Benchmark for CsInTe2 (C2/c)

Volume
- calculated, r²SCAN0: 43.83 Å³/atom
- calculated, revTPSS: 44.27 Å³/atom
- calculated, vdW-DF3-opt2: 42.79 Å³/atom
- calculated, BEEF-vdW: 46.92 Å³/atom
- calculated, MS2: 43.86 Å³/atom
- calculated, hybrid DFT (HSE06): 44.67 Å³/atom
- calculated, r²SCAN+D4: 43.71 Å³/atom
- calculated, PBE0: 44.54 Å³/atom
- calculated, B3LYP: 47.74 Å³/atom
- calculated, optB86b-vdW: 42.98 Å³/atom
- calculated, DFT (PBEsol): 42.23 Å³/atom
- calculated, RPBE: 49.48 Å³/atom
- calculated, DFT (r2SCAN): 44.46 Å³/atom
- calculated, DFT (PBE): 45.74 Å³/atom
- expt.: 42.56 Å³/atom (293 K, diffraction)